Crystal; Functional; Remark; Resistivity ρ at 300 K [micro-ohm cm]; experimental value
B1 scandium monosulfide; PBEsol; doubtful; 28; resistivity = 20 μΩ cm (300 K)